With r2SCAN, we obtain for inverse Heusler CoFe<sub>2</sub>Si (space group #216) a V/N of 10.8 Å3/atom. In experiments on RuZr (Pm-3m), the volume is 17.16 Å³/atom (diffraction). With PET-MAD (a learned potential that was trained on r²SCAN), at its own relaxed structure and not DFT's, we obtain for B2 RuZr a V/N of 17.5 Å3/atom. Experimentally, RbTi2(PO4)3 (R-3c) has a volume of 12.97 Å³/atom (295 K, diffraction). Calculations on RbTi2(PO4)3 (space group R-3c) with PBEsol yield a V/N of 13.2 Å3/atom. Calculations on 2H-MoSe<sub>2</sub> with vdW-DF-cx yield a V/N of 20.1 Å3/atom. When NiO (Fm-3m) is measured, the volume is 9.08 Å³/atom (diffraction). Calculations on cubic NiO with PBEsol yield a V/N of 8.7 Å3/atom. As measured, Au2Tm (I4/mmm) has a volume of 19.69 Å³/atom (diffraction). Calculations on Au<sub>2</sub>Tm (space group #139) with OFR2 yield a V/N of 19.6 Å3/atom. With OFR2, we obtain for LuSi (space group Cmcm) a V/N of 19.6 Å3/atom. In experiments on TiO2 (I41/amd), the volume is 11.36 Å³/atom (diffraction). With AM05, we obtain for anatase TiO<sub>2</sub> (space group #141) a V/N of 11.3 Å3/atom. Measurements on CuF2 (P21/c) find a volume of 11.45 Å³/atom (diffraction). With optB88-vdW, we obtain for monoclinic CuF<sub>2</sub> (space group #14) a V/N of 11.8 Å3/atom. Calculations on cubic CaCsCl<sub>3</sub> with HSE06 yield a V/N of 32.2 Å3/atom. As measured, Cs2SO4 (Pnma) has a volume of 20.00 Å³/atom (diffraction). With r²SCANh, we obtain for orthorhombic Cs<sub>2</sub>SO<sub>4</sub> a V/N of 20.2 Å3/atom. Calculations on Al<sub>3</sub>Pt<sub>2</sub> (space group #164) with PBE+D3 yield a V/N of 15.8 Å3/atom. Measurements on TaGa3Ca3Si2O14 (P321) find a volume of 12.34 Å³/atom (293 K, diffraction). Calculations on catangasite (TaGa<sub>3</sub>Ca<sub>3</sub>Si<sub>2</sub>O<sub>14</sub>) with AM05 yield a V/N of 12.4 Å3/atom. Experimentally, BiNaCs2Cl6 (Fm-3m) has a volume of 31.87 Å³/atom (298 K, diffraction). With BLYP, we obtain for BiNaCs<sub>2</sub>Cl<sub>6</sub> (space group #225) a V/N of 35.7 Å3/atom. When MnAs (Pnma) is measured, the volume is 16.73 Å³/atom (diffraction). With vdW-DF3-opt2, we obtain for α-MnAs (space group P63/mmc) a V/N of 15.2 Å3/atom. With AM05, we obtain for hcp CrH a V/N of 6.5 Å3/atom.